DFT results

T1-phase NaNbO3 (space group Cmcm), -1.5% biaxial strain in the (001) plane / GGA-PBE / calculated band gap: 1.72 eV [experiment: unstrained NaNbO3 (Pbcm): band gap = 3.48 eV]
SrHgF3 (space group R3c) / r²SCAN / calculated band gap: 0.00 eV
SnSi5C6 (space group #156), biaxial ε_∥ = -3.6%, (10-10) plane / GGA-PBEsol / calculated band gap: 0.15 eV
Au2SO4 (gold(I) sulfate) (space group #70) / PBE+D3(BJ) (remark: doubtful) / calculated band gap: 0.99 eV
Cr6PSb5 (space group R32) / GGA-PBE / calculated band gap: 0.00 eV
Sr2HgB2O6 (space group #166) / HSE06@PBE / calculated band gap: 3.13 eV
GeSi2 (space group C2/m), +3% uniaxial strain along [100] / HSE06@PBE / calculated band gap: 0.81 eV
BaHgGeSe4 (space group #40) / HSE06@PBE / calculated band gap: 2.22 eV [experiment: band gap = 2.49 eV (powder)]
CuSn (space group #166) / PBE+SOC / calculated band gap: 0.00 eV
hexagonal diamond silicon (space group #194), biaxial ε_∥ = -0.75%, (0001) plane / GW (G0W0 from LDA) / calculated band gap: 1.00 eV [experiment: unstrained Si (4-layer polytype, P63/mmc): band gap = 1.2 eV (optical transmission)]
Pd3Nb2Se8 (space group #55), under an applied pressure of 1.5 GPa / HSE06@PBE / calculated band gap: 0.86 eV
bct tin (space group #139), uniaxial ε_[100] = -3.6%, ε_⊥ = 0 / r²SCAN / calculated band gap: 0.00 eV [experiment: unstrained Sn (α (gray tin), Fd-3m): band gap = 0.0 eV (zero-gap)]
In3Al2BN6 (space group #8) / GGA-PBE / calculated band gap: 1.00 eV
YIn2N3 (space group #15), under biaxial strain of -4.5% in the (001) plane, other dimensions fixed / GLLB-SC / calculated band gap: 2.54 eV
WMo3O12 (space group #6), uniaxial ε_[100] = +2.4%, ε_⊥ = 0 / HSE06@PBE / calculated band gap: 3.40 eV
AsTaO4 (space group Cmmm) / GGA-PBEsol / calculated band gap: 0.76 eV
Ga3Al3Sb3Bi2As (space group #8), under an applied pressure of 6 GPa / HSE / calculated band gap: 1.10 eV
LaAgSTe (space group #14), biaxial ε_∥ = +0.8%, (010) plane / PBE0@PBE / calculated band gap: 2.16 eV
CrB-type nickel monoboride, uniaxial [001] strain of +0.75% / LDA / calculated band gap: 0.00 eV [experiment: unstrained NiB (Cmcm): band gap = 0 eV (metallic, no gap)]
SnSrHfTiO6 (space group #25) / HSE / calculated band gap: 2.70 eV
GeP (germanium phosphide), two-dimensional structure / LDA / calculated band gap: 1.60 eV
TeF4 (tellurium tetrafluoride) (space group #19) / HSE06@PBE / calculated band gap: 5.18 eV
SnCd3S4 (space group #65) / GGA-PBEsol / calculated band gap: 0.00 eV
BN (space group P-6m2) / HSE06@PBE / calculated band gap: 5.64 eV [experiment: optical gap = 6.04 eV (deep-UV cryogenic micro-photoluminescence of the exciton)]